DFT results

Experiment gives BaYCo2O5 (P4/mmm) a formation enthalpy of -2044 kJ/mol (with 5.018 oxygen atoms per formula unit, at 298 K, by solution calorimetry). double perovskite BaYCo2O5 (space group Pmma) was studied in r2SCAN, where its formation energy from the elements equals -2.36 eV per atom.
NbIrSn (space group F-43m) was studied in r2SCAN, where its atomic volume equals 19.9 Å3/atom.
Within r2SCAN+rVV10, Cs2CoMn2Te4 (space group P4222) is found to have a magnetization M of 0.00 μB per atom.
Hf2Zr (space group Pmma) was studied in r2SCAN, where its ρ equals 11.10 g/cm3, its energy relative to the most stable decomposition products equals 13 meV/atom, its cohesion energy equals 6.14 eV per atom and its D(EF) equals 0.61 per eV per atom.
CsCuO (space group Cmcm) was studied in DD-RSH-CAM with spin-orbit coupling, where its calculated smallest vertical gap relative to the band gap Eg, both from DD-RSH-CAM equals 0.07 eV.
Within r2SCAN+rVV10, Hf2SCl2 (space group R-3m) is found to have an atomic volume of 19.4 Å3/atom.
Within r2SCAN, CoNi (space group R-3m) is found to have a ρ of 9.22 g/cm3, an energy relative to the most stable decomposition products of 31 meV/atom, a cohesion energy of 4.67 eV per atom and a D(EF) of 1.00 per eV per atom.
CaHf2SnO6 (space group Pmn21) was studied in PBE, where its formation energy from the elements equals -2.89 eV per atom.